Relaxed structures from a DFT study of interstitial Si in MoTe2 (P63/mmc)

They can include metastable forms and reference structures, such as a clean host or a free molecule. Learned potentials proposed many of the starting structures, and made any amorphous part.

A periodic cell (Mo18SiTe36, charge +4), relaxed in HSE06 with forces of up to 0.13 eV/Å left:
55
Lattice="10.6266 0 0 5.3133 9.2029 0 0 0 14.1809" pbc="T T T"
Si 3.554 2.05 0.593
Te 5.487 0.917 1.742
Te 3.539 4.303 1.727
Te 1.617 0.931 1.766
Te 8.86 1.038 1.81
Te 7.118 4.111 1.765
Te 10.591 4.11 1.758
Te 8.854 7.119 1.758
Te 5.328 7.154 1.807
Te 12.382 7.151 1.79
Mo 3.545 2.05 3.434
Mo 7.086 2.095 3.558
Mo 10.618 2.101 3.563
Mo 5.357 5.086 3.556
Mo 8.854 5.112 3.564
Mo 12.342 5.087 3.554
Mo 7.128 8.144 3.564
Mo 10.577 8.141 3.557
Mo 14.157 8.172 3.566
Te 5.275 1.043 5.274
Te 8.854 1.037 5.334
Te 1.821 1.052 5.278
Te 3.541 4.05 5.273
Te 5.323 7.147 5.335
Te 12.38 7.145 5.34
Te 7.092 4.096 5.365
Te 10.62 4.1 5.372
Te 8.858 7.148 5.375
Te 7.096 2.041 8.808
Te 10.612 2.034 8.808
Te 5.318 5.125 8.805
Te 12.389 5.13 8.801
Te 7.069 8.17 8.807
Te 10.637 8.165 8.803
Te 8.859 5.115 8.973
Te 14.161 8.173 8.965
Te 3.543 2.043 9.054
Mo 8.857 1.144 10.642
Mo 6.972 4.026 10.631
Mo 10.757 4.018 10.634
Mo 5.42 7.098 10.641
Mo 12.29 7.096 10.64
Mo 8.858 7.311 10.635
Mo 1.588 0.915 10.651
Mo 5.509 0.905 10.653
Mo 3.539 4.321 10.65
Te 3.546 2.048 12.055
Te 8.858 5.113 12.291
Te 14.162 8.173 12.313
Te 10.599 2.045 12.468
Te 7.113 2.054 12.467
Te 5.338 5.132 12.467
Te 12.368 5.137 12.477
Te 10.635 8.141 12.479
Te 7.07 8.153 12.47

A periodic cell (Mo18SiTe36, charge -2), relaxed in HSE06 with forces of up to 0.12 eV/Å left:
55
Lattice="10.6266 0 0 5.3133 9.2029 0 0 0 14.1809" pbc="T T T"
Te 1.78 1.011 1.636
Te 5.31 0.997 1.629
Te 8.847 1.008 1.642
Te 3.564 4.094 1.639
Te 7.065 4.092 1.63
Te 10.627 4.087 1.637
Te 5.313 7.13 1.634
Te 8.87 7.156 1.617
Te 12.378 7.152 1.624
Mo 3.562 2.037 3.391
Mo 7.052 2.043 3.391
Mo 10.625 2.028 3.404
Mo 5.317 5.102 3.422
Mo 8.833 5.126 3.381
Mo 12.409 5.122 3.388
Mo 7.096 8.14 3.381
Mo 14.152 8.133 3.387
Mo 10.62 8.163 3.423
Te 1.823 0.976 5.118
Te 8.808 0.981 5.114
Te 10.623 4.146 5.114
Te 5.313 1.014 5.191
Te 3.545 4.084 5.188
Te 7.091 4.08 5.191
Te 8.846 7.141 5.187
Te 12.399 7.143 5.193
Te 5.315 7.153 5.186
Te 10.653 2.075 7.439
Te 3.456 2.022 8.988
Te 7.156 2.02 8.987
Te 8.912 5.069 8.995
Te 12.334 5.062 8.99
Te 7.07 8.259 8.995
Te 14.18 8.265 8.988
Te 5.316 5.125 9.083
Te 10.609 8.173 9.097
Si 10.638 2.058 9.805
Mo 5.311 1.147 10.771
Mo 3.456 4.045 10.761
Mo 7.182 4.034 10.77
Mo 8.738 7.096 10.79
Mo 12.504 7.104 10.774
Mo 5.31 7.288 10.773
Mo 1.905 0.947 10.925
Mo 8.737 0.96 10.91
Mo 10.624 4.253 10.926
Te 5.314 5.119 12.435
Te 10.62 8.18 12.432
Te 10.625 2.048 12.584
Te 3.596 2.087 12.625
Te 7.033 2.07 12.623
Te 8.792 5.139 12.636
Te 12.461 5.143 12.625
Te 7.077 8.121 12.639
Te 14.162 8.134 12.626

A periodic cell (Mo18SiTe36, charge -1, net moment 1 μB), relaxed in HSE06 with forces of up to 0.18 eV/Å left:
55
Lattice="10.6266 0 0 5.3133 9.2029 0 0 0 14.1809" pbc="T T T"
Te 1.787 1.011 1.648
Te 5.315 0.997 1.635
Te 8.847 1.007 1.646
Te 3.561 4.101 1.645
Te 7.063 4.095 1.641
Te 5.306 7.133 1.639
Te 8.876 7.154 1.621
Te 10.629 4.087 1.651
Te 12.382 7.145 1.651
Mo 7.056 2.042 3.397
Mo 10.619 2.024 3.409
Mo 3.576 2.054 3.397
Mo 5.309 5.107 3.435
Mo 8.83 5.13 3.391
Mo 12.413 5.104 3.416
Mo 7.096 8.122 3.385
Mo 14.159 8.143 3.406
Mo 10.617 8.165 3.436
Te 1.836 0.966 5.09
Te 8.812 0.995 5.134
Te 10.602 4.128 5.127
Te 5.321 1.021 5.2
Te 3.552 4.082 5.209
Te 7.086 4.084 5.194
Te 8.848 7.139 5.199
Te 12.403 7.144 5.203
Te 5.319 7.154 5.199
Te 10.862 2.047 7.449
Te 3.488 2.031 8.976
Te 7.144 2.026 8.987
Te 8.891 5.08 8.99
Te 12.335 5.07 8.988
Te 7.067 8.23 8.976
Te 14.172 8.257 8.988
Te 5.309 5.121 9.067
Te 10.612 8.175 9.073
Si 10.567 2.07 9.801
Mo 5.308 1.129 10.765
Mo 7.165 4.043 10.77
Mo 3.461 4.05 10.756
Mo 8.754 7.109 10.775
Mo 12.483 7.11 10.767
Mo 5.305 7.271 10.766
Mo 1.877 0.964 10.87
Mo 8.717 0.954 10.905
Mo 10.616 4.257 10.91
Te 5.307 5.12 12.443
Te 10.619 8.181 12.441
Te 3.571 2.074 12.601
Te 7.019 2.072 12.621
Te 10.614 2.051 12.573
Te 8.789 5.149 12.625
Te 12.451 5.139 12.616
Te 7.075 8.142 12.608
Te 14.156 8.125 12.62

A periodic cell (Mo18SiTe36, charge +2), relaxed in DD-RSH-CAM with forces of up to 0.13 eV/Å left:
55
Lattice="10.6266 0 0 5.3133 9.2029 0 0 0 14.1809" pbc="T T T"
Te 10.636 4.199 1.608
Te 8.944 7.123 1.608
Te 12.343 7.126 1.637
Te 1.792 1.042 1.717
Te 5.296 0.985 1.793
Te 8.82 1.063 1.762
Te 3.492 4.092 1.791
Te 7.141 4.11 1.772
Te 5.333 7.085 1.77
Si 0.028 0.04 3.526
Mo 3.489 2.016 3.528
Mo 7.073 2.056 3.53
Mo 10.65 2.392 3.532
Mo 5.32 5.064 3.528
Mo 8.991 5.194 3.529
Mo 12.263 5.18 3.531
Mo 7.381 8.045 3.526
Mo 10.618 8.035 3.527
Mo 13.933 8.039 3.53
Te 1.795 1.038 5.34
Te 5.296 0.984 5.262
Te 8.819 1.061 5.301
Te 3.493 4.091 5.27
Te 7.14 4.112 5.286
Te 5.336 7.086 5.282
Te 8.945 7.125 5.444
Te 12.341 7.13 5.421
Te 10.634 4.199 5.457
Te 3.539 2.041 8.836
Te 7.08 2.042 8.839
Te 10.625 2.049 8.845
Te 5.31 5.109 8.838
Te 8.847 5.111 8.847
Te 12.401 5.112 8.843
Te 7.085 8.178 8.848
Te 10.626 8.184 8.841
Te 14.169 8.176 8.846
Mo 1.776 1.029 10.617
Mo 5.313 1.026 10.618
Mo 8.857 1.028 10.615
Mo 3.546 4.088 10.617
Mo 7.081 4.089 10.617
Mo 10.632 4.103 10.616
Mo 5.317 7.156 10.62
Mo 8.868 7.16 10.62
Mo 12.393 7.159 10.617
Te 3.538 2.042 12.398
Te 7.081 2.041 12.396
Te 10.625 2.048 12.387
Te 5.31 5.107 12.397
Te 8.849 5.108 12.388
Te 12.402 5.11 12.392
Te 7.085 8.178 12.389
Te 10.628 8.183 12.394
Te 14.166 8.18 12.389

A periodic cell (Mo18SiTe36, charge +1, net moment 1 μB), relaxed in DD-RSH-CAM:
55
Lattice="10.6266 0 0 5.3133 9.2029 0 0 0 14.1809" pbc="T T T"
Te 10.634 4.198 1.633
Te 8.946 7.117 1.634
Te 12.341 7.126 1.634
Te 1.804 1.047 1.745
Te 5.305 0.991 1.782
Te 8.813 1.066 1.769
Te 3.507 4.097 1.779
Te 7.121 4.107 1.761
Te 5.328 7.088 1.775
Si 0.019 0.022 3.528
Mo 3.526 2.036 3.529
Mo 7.06 2.063 3.528
Mo 10.638 2.37 3.53
Mo 5.318 5.065 3.53
Mo 8.944 5.164 3.529
Mo 12.306 5.176 3.53
Mo 7.364 8.036 3.527
Mo 13.924 8.037 3.529
Mo 10.637 8.067 3.528
Te 1.805 1.045 5.313
Te 5.306 0.99 5.275
Te 8.812 1.065 5.289
Te 3.507 4.096 5.28
Te 7.122 4.106 5.296
Te 5.33 7.088 5.282
Te 10.634 4.198 5.427
Te 8.946 7.117 5.422
Te 12.341 7.126 5.423
Te 3.539 2.042 8.84
Te 7.081 2.042 8.841
Te 10.624 2.045 8.845
Te 5.31 5.109 8.839
Te 12.4 5.113 8.848
Te 7.083 8.179 8.845
Te 10.627 8.183 8.848
Te 14.171 8.181 8.845
Te 8.849 5.111 8.85
Mo 1.774 1.027 10.617
Mo 5.314 1.029 10.618
Mo 8.857 1.028 10.618
Mo 3.548 4.089 10.617
Mo 7.081 4.09 10.617
Mo 10.63 4.094 10.617
Mo 5.317 7.157 10.617
Mo 8.859 7.163 10.618
Mo 12.403 7.163 10.617
Te 3.539 2.043 12.395
Te 7.081 2.043 12.395
Te 10.625 2.045 12.39
Te 5.31 5.11 12.395
Te 8.85 5.109 12.385
Te 12.401 5.111 12.386
Te 7.082 8.179 12.39
Te 10.627 8.182 12.389
Te 14.171 8.181 12.39

A periodic cell (Mo18SiTe36), relaxed in DD-RSH-CAM:
55
Lattice="10.6266 0 0 5.3133 9.2029 0 0 0 14.1809" pbc="T T T"
Te 8.941 7.111 1.647
Te 12.336 7.12 1.627
Te 7.108 4.105 1.748
Te 10.63 4.191 1.653
Te 5.316 0.994 1.769
Te 1.818 1.054 1.772
Te 8.813 1.07 1.777
Te 3.521 4.106 1.766
Te 5.329 7.095 1.779
Mo 3.565 2.059 3.525
Mo 7.051 2.072 3.523
Mo 10.634 2.344 3.527
Mo 5.319 5.065 3.526
Mo 8.902 5.142 3.525
Mo 12.338 5.169 3.526
Mo 7.348 8.036 3.525
Mo 13.905 8.028 3.526
Mo 10.643 8.089 3.524
Si 15.934 9.197 3.525
Te 5.317 0.994 5.279
Te 1.82 1.054 5.279
Te 8.812 1.07 5.273
Te 3.52 4.105 5.286
Te 7.11 4.103 5.303
Te 5.33 7.094 5.272
Te 10.63 4.192 5.4
Te 8.941 7.111 5.403
Te 12.335 7.121 5.424
Te 3.541 2.043 8.842
Te 7.082 2.043 8.844
Te 10.625 2.043 8.846
Te 5.311 5.111 8.842
Te 12.399 5.112 8.85
Te 7.083 8.181 8.846
Te 14.171 8.183 8.847
Te 8.85 5.111 8.851
Te 10.626 8.182 8.852
Mo 1.775 1.027 10.621
Mo 5.315 1.03 10.621
Mo 8.858 1.029 10.622
Mo 3.548 4.09 10.62
Mo 7.083 4.091 10.621
Mo 10.63 4.092 10.621
Mo 5.318 7.159 10.62
Mo 8.857 7.162 10.621
Mo 12.405 7.164 10.621
Te 3.541 2.044 12.4
Te 7.082 2.044 12.4
Te 10.626 2.044 12.397
Te 5.311 5.111 12.398
Te 8.85 5.11 12.391
Te 12.4 5.111 12.39
Te 7.082 8.181 12.396
Te 10.627 8.181 12.392
Te 14.172 8.181 12.396

A periodic cell (Mo18SiTe36, charge +4), relaxed in DD-RSH-CAM:
55
Lattice="10.6266 0 0 5.3133 9.2029 0 0 0 14.1809" pbc="T T T"
Si 3.554 2.049 0.592
Te 5.491 0.915 1.744
Te 3.539 4.308 1.728
Te 1.613 0.929 1.768
Te 8.86 1.04 1.808
Te 7.119 4.111 1.76
Te 10.591 4.111 1.753
Te 8.855 7.119 1.753
Te 5.329 7.154 1.805
Te 12.382 7.151 1.787
Mo 3.545 2.05 3.438
Mo 7.087 2.097 3.56
Mo 10.617 2.104 3.567
Mo 5.359 5.085 3.559
Mo 8.854 5.112 3.566
Mo 12.339 5.086 3.557
Mo 7.129 8.141 3.568
Mo 10.575 8.139 3.561
Mo 14.157 8.171 3.567
Te 5.276 1.043 5.28
Te 8.855 1.037 5.34
Te 1.821 1.051 5.284
Te 3.541 4.051 5.279
Te 5.322 7.147 5.341
Te 12.381 7.145 5.346
Te 7.093 4.096 5.373
Te 10.62 4.101 5.381
Te 8.859 7.148 5.384
Te 7.097 2.041 8.8
Te 10.611 2.034 8.8
Te 5.319 5.125 8.796
Te 12.387 5.13 8.792
Te 7.069 8.168 8.799
Te 10.637 8.164 8.794
Te 3.542 2.043 9.047
Te 8.859 5.115 8.969
Te 14.161 8.172 8.961
Mo 1.587 0.915 10.647
Mo 5.51 0.904 10.649
Mo 8.857 1.143 10.642
Mo 6.972 4.026 10.628
Mo 10.758 4.017 10.632
Mo 3.539 4.323 10.644
Mo 5.42 7.099 10.64
Mo 12.29 7.096 10.639
Mo 8.857 7.312 10.634
Te 3.546 2.05 12.05
Te 8.858 5.112 12.292
Te 14.162 8.173 12.317
Te 10.599 2.043 12.472
Te 7.112 2.053 12.471
Te 5.337 5.132 12.47
Te 12.368 5.137 12.481
Te 10.635 8.142 12.484
Te 7.069 8.155 12.474

A periodic cell (Mo18SiTe36, charge -2), relaxed in DD-RSH-CAM:
55
Lattice="10.6266 0 0 5.3133 9.2029 0 0 0 14.1809" pbc="T T T"
Te 1.781 1.011 1.634
Te 5.311 0.997 1.627
Te 8.847 1.008 1.64
Te 3.564 4.094 1.638
Te 7.065 4.093 1.628
Te 10.627 4.088 1.635
Te 5.313 7.13 1.632
Te 8.871 7.156 1.614
Te 12.378 7.153 1.621
Mo 3.563 2.037 3.393
Mo 7.051 2.044 3.392
Mo 10.626 2.027 3.403
Mo 5.317 5.101 3.424
Mo 8.832 5.127 3.382
Mo 12.409 5.122 3.389
Mo 7.096 8.139 3.383
Mo 14.152 8.132 3.389
Mo 10.62 8.163 3.426
Te 1.823 0.975 5.12
Te 8.809 0.98 5.116
Te 10.623 4.146 5.117
Te 5.314 1.014 5.198
Te 3.545 4.085 5.194
Te 7.091 4.08 5.197
Te 8.847 7.141 5.194
Te 12.398 7.144 5.2
Te 5.315 7.152 5.192
Te 10.652 2.074 7.437
Te 3.455 2.022 8.98
Te 7.156 2.019 8.98
Te 8.912 5.069 8.987
Te 12.334 5.062 8.983
Te 7.07 8.259 8.987
Te 14.18 8.265 8.981
Te 5.316 5.126 9.079
Te 10.608 8.172 9.093
Si 10.639 2.058 9.811
Mo 5.31 1.147 10.769
Mo 3.456 4.044 10.758
Mo 7.184 4.033 10.768
Mo 8.737 7.096 10.788
Mo 12.505 7.103 10.771
Mo 5.309 7.29 10.771
Mo 1.906 0.945 10.924
Mo 8.736 0.959 10.909
Mo 10.624 4.255 10.925
Te 5.314 5.119 12.435
Te 10.62 8.18 12.431
Te 10.626 2.047 12.588
Te 3.596 2.086 12.628
Te 7.032 2.069 12.626
Te 8.792 5.139 12.64
Te 12.461 5.143 12.628
Te 7.077 8.12 12.643
Te 14.161 8.134 12.629

A periodic cell (Mo18SiTe36, charge -1, net moment 1 μB), relaxed in DD-RSH-CAM with forces of up to 0.20 eV/Å left:
55
Lattice="10.6266 0 0 5.3133 9.2029 0 0 0 14.1809" pbc="T T T"
Te 1.788 1.011 1.647
Te 5.315 0.997 1.633
Te 8.847 1.007 1.645
Te 3.561 4.102 1.642
Te 7.063 4.096 1.638
Te 10.629 4.088 1.649
Te 5.306 7.133 1.636
Te 12.381 7.145 1.649
Te 8.876 7.155 1.617
Mo 7.055 2.042 3.399
Mo 10.619 2.024 3.409
Mo 3.578 2.056 3.398
Mo 5.31 5.107 3.437
Mo 8.829 5.131 3.392
Mo 12.414 5.104 3.417
Mo 7.096 8.12 3.386
Mo 14.159 8.141 3.407
Mo 10.617 8.165 3.439
Te 1.838 0.965 5.092
Te 8.812 0.994 5.138
Te 10.603 4.129 5.131
Te 5.321 1.022 5.207
Te 3.553 4.083 5.216
Te 7.086 4.084 5.201
Te 8.848 7.14 5.206
Te 12.403 7.143 5.21
Te 5.319 7.154 5.206
Te 10.849 2.041 7.446
Te 3.488 2.032 8.968
Te 7.144 2.025 8.979
Te 8.893 5.08 8.982
Te 12.335 5.069 8.979
Te 7.068 8.231 8.97
Te 14.172 8.257 8.98
Te 5.31 5.121 9.062
Te 10.611 8.176 9.068
Si 10.563 2.07 9.805
Mo 5.308 1.13 10.764
Mo 7.168 4.042 10.767
Mo 3.461 4.051 10.753
Mo 8.756 7.108 10.774
Mo 12.482 7.109 10.764
Mo 5.305 7.273 10.763
Mo 1.878 0.965 10.87
Mo 8.715 0.952 10.904
Mo 10.618 4.258 10.909
Te 5.309 5.12 12.442
Te 10.619 8.181 12.442
Te 3.572 2.075 12.606
Te 7.019 2.072 12.625
Te 10.613 2.051 12.576
Te 8.791 5.149 12.629
Te 12.452 5.139 12.62
Te 7.075 8.141 12.612
Te 14.156 8.124 12.623
